Calculated properties

Calculations on beta1-Cu₃Al (space group No. 225) (under biaxial strain of -1% in the (111) plane) with GGA-PBEsol (remark: without LO-TO splitting) yield a highest phonon wavenumber at q = 0 (without LO–TO splitting) of 312 cm^-1.
Calculations on Pt₂AsTe (space group No. 187) with MACE-MPA-0 (machine-learned potential) (remark: without LO-TO splitting) yield a highest phonon wavenumber at q = 0 (without LO–TO splitting) of 164 cm^-1.
Calculations on AuAsTe4 (space group C2/m) with r²SCAN (remark: without LO-TO splitting) yield a highest phonon wavenumber at q = 0 (without LO–TO splitting) of 151 cm^-1.
Calculations on Al3P2As (space group I-4m2) with MACE-MPA-0 (machine-learned potential) (remark: without LO-TO splitting) yield a highest phonon wavenumber at q = 0 (without LO–TO splitting) of 427 cm^-1.
Calculations on HgZnSe₂ (space group No. 26) with MACE-MPA-0 (machine-learned potential) (remark: without LO-TO splitting) yield a highest phonon wavenumber at q = 0 (without LO–TO splitting) of 196 cm^-1.
With GGA-PBEsol, we obtain for Sr₂RuGa (space group No. 160) (+1.5% equibiaxial strain in (0001), other strain components zero) (remark: without LO-TO splitting) a highest phonon wavenumber at q = 0 (without LO–TO splitting) of 229 cm^-1.
Calculations on Ag₅Pd (space group No. 189) with GGA-PBEsol (remark: without LO-TO splitting) yield a highest phonon wavenumber at q = 0 (without LO–TO splitting) of 185 cm^-1.
Calculations on Pb4CdSTe4 (space group R-3m) (-0.8% biaxial strain in the (0001) plane) with PET-OMAD-S (machine-learned potential) (remark: without LO-TO splitting) yield a highest phonon wavenumber at q = 0 (without LO–TO splitting) of 180 cm^-1.
Calculations on TiPt₆Pd (space group No. 123) (15 GPa) with HISS (remark: without LO-TO splitting) yield a highest phonon wavenumber at q = 0 (without LO–TO splitting) of 236 cm^-1.
Calculations on Mg₂ZnNi (space group No. 123) with PET-OMat-S (machine-learned potential) (remark: without LO-TO splitting) yield a highest phonon wavenumber at q = 0 (without LO–TO splitting) of 309 cm^-1.
With HSE, we obtain for Ta₂Ni (space group No. 69) (remark: without LO-TO splitting) a highest phonon wavenumber at q = 0 (without LO–TO splitting) of 218 cm^-1.
Calculations on c-zirconium(IV) nitride (under biaxial strain of +0.5% in the (110) plane) with PET-OMat-S (machine-learned potential) (remark: without LO-TO splitting) yield a highest phonon wavenumber at q = 0 (without LO–TO splitting) of 633 cm^-1.
With GGA-PBEsol, we obtain for BaRh₂As (space group No. 166) (cell parameters taken from BaRh₂Sb) (remark: without LO-TO splitting) a highest phonon wavenumber at q = 0 (without LO–TO splitting) of 157 cm^-1.
Calculations on Zn₃S₂Te (space group No. 156) with GGA-PBEsol (remark: without LO-TO splitting) yield a highest phonon wavenumber at q = 0 (without LO–TO splitting) of 328 cm^-1.
Calculations on CsKCaH₄ (space group No. 107) with r²SCAN (remark: without LO-TO splitting) yield a highest phonon wavenumber at q = 0 (without LO–TO splitting) of 1138 cm^-1.
With MACE-MPA-0 (machine-learned potential), we obtain for YFe₂Ga₂C (space group No. 123) (remark: without LO-TO splitting) a highest phonon wavenumber at q = 0 (without LO–TO splitting) of 528 cm^-1.
With PET-OMAD-S (machine-learned potential), we obtain for ZrAl₂Si (space group No. 139) (remark: without LO-TO splitting) a highest phonon wavenumber at q = 0 (without LO–TO splitting) of 332 cm^-1.
Calculations on chalcopyrite copper gallium sulfide (-3% uniaxial strain parallel to [110]) with HSE (remark: without LO-TO splitting) yield a highest phonon wavenumber at q = 0 (without LO–TO splitting) of 372 cm^-1. Experimentally, unstrained CuGaS2 (chalcopyrite, I-42d) has a highest zone-centre phonon of 372 cm⁻¹ (Raman spectroscopy).
Calculations on Sc₃In₃Al₂N₈ (space group No. 10) (-1% uniaxial strain parallel to [010]) with GGA-PBEsol (remark: without LO-TO splitting) yield a highest phonon wavenumber at q = 0 (without LO–TO splitting) of 659 cm^-1.
With GGA-PBEsol, we obtain for diyttrium carbide electride (space group No. 166) (remark: without LO-TO splitting) a highest phonon wavenumber at q = 0 (without LO–TO splitting) of 396 cm^-1.
With GGA-PBEsol, we obtain for Hf₃ZrGe₄Sb₄ (space group No. 107) (3 GPa) (remark: without LO-TO splitting) a highest phonon wavenumber at q = 0 (without LO–TO splitting) of 236 cm^-1.
Calculations on EuSi2 (space group I4/mmm) with r²SCAN (remark: without LO-TO splitting) yield a highest phonon wavenumber at q = 0 (without LO–TO splitting) of 484 cm^-1.
Calculations on LiAuTe (space group No. 216) with GGA-PBEsol (remark: without LO-TO splitting) yield a highest phonon wavenumber at q = 0 (without LO–TO splitting) of 234 cm^-1.
With GGA-PBEsol, we obtain for TaMnIrAl (space group F-43m) (remark: without LO-TO splitting) a highest phonon wavenumber at q = 0 (without LO–TO splitting) of 318 cm^-1.